DFT results

crystal; space group; theory; remark; volume [Å³ per atom]; experimental value
CuAgHfP2; Cm, No. 8; GGA-PBEsol; -; 16.5; -
ZrMo4; I4/m, No. 87; GGA-PBEsol; -; 16.3; -
Rb2PbSnGeSe4; Cm, No. 8; r²SCAN; -; 31.4; -
K5AuCl4; C2/m, No. 12; PET-OMat-S (machine-learned potential); -; 33.9; -
W5Mo3; R32; EAM (force field); -; 16.6; -
Nb2PdS6; C2/m, No. 12; r2SCAN+D3(BJ); -; 19.3; -
Sc4Rh8TlInAl2; I4/mmm; BEEF-vdW; -; 16.2; -
ordered KI0.75Cl0.25; Pm-3m, No. 221; LDA; -; 37.3; -
Mo3Co3Al2; R32, No. 155; GGA-PBEsol; -; 13.1; -
Zr3Hf2TiGe2P; Amm2, No. 38; GGA-PBEsol; -; 18.2; -
WTa5Nb; Cm, No. 8; PET-MAD-S 1.6 (machine-learned potential); -; 17.8; -
Y2Pd6Sb3; P-62m, No. 189; GGA-PBEsol; -; 19.9; -
Zr3MnIn6; Pm; HSE06; -; 21.8; -
Cs2Na4CuAgO4; Cmmm, No. 65; GGA-PBEsol; doubtful: it relaxed to a cell whose proportions differ from the given one's by over 8%; 18.2; -
W3Al4; I4/mmm, No. 139; PET-MAD-S 1.6 (machine-learned potential); -; 15.2; -
CsLaSTe; R3m, No. 160; GGA-PBEsol; -; 36.1; -
LiIrF6; R-3, No. 148; GGA-PBEsol; -; 13.0; volume 12.60 Å³/atom (diffraction)
La2YIn3Se4S2; P-1, No. 2; GGA-PBEsol; -; 28.3; -
Cs2HfBr4ClI; I4mm; r²SCAN; -; 37.9; -
TiMnO4; I-4m2, No. 119; GGA-PBEsol; -; 10.8; -
ZrTiGe4; F222; PET-OMAD-S (machine-learned potential); -; 16.6; -
Y2Cu6Al; P-3m1, No. 164; PET-OMat-S (machine-learned potential); -; 16.2; -
RaCd2P2; I4/mmm; PET-MAD-S 1.6 (machine-learned potential); -; 26.2; -
Mg2SeI2; P-3m1; SCAN+rVV10; -; 28.3; -